DFT results

compound & symmetry & case & method & remark & net moment [μB per atom] & observed \\
\hline
MnCr4Al & No. 216 & constrained to the WCr4Al lattice & r2SCAN meta-GGA & - & 0.24 & - \\
ZrV2Se4 & No. 8 & - & HSE06 hybrid DFT & - & 0.00 & - \\
In2PbFeCl6 & No. 148 & -2.4% uniaxial strain parallel to [11-20] & GGA-PBEsol & - & 0.40 & - \\
Mn4SSe3 & Amm2 & - & r2SCAN meta-GGA & not the ground state & 2.50 & - \\
D022 VPt3 & No. 139 & - & WC & - & 0.14 & saturation moment per atom 0.025 μB (4.2 K, high-field magnetization to 150 kOe) \\
MnTe2 & R-3m & - & LDA (VWN) & - & 1.00 & - \\
Fe2Pd2Ni3 & No. 12 & - & r2SCAN meta-GGA & - & 1.28 & - \\
Hf2Ir2Co2InGa & P-4m2 & P-4m2 order with 100% unlike pairs & HLE17 & - & 0.25 & - \\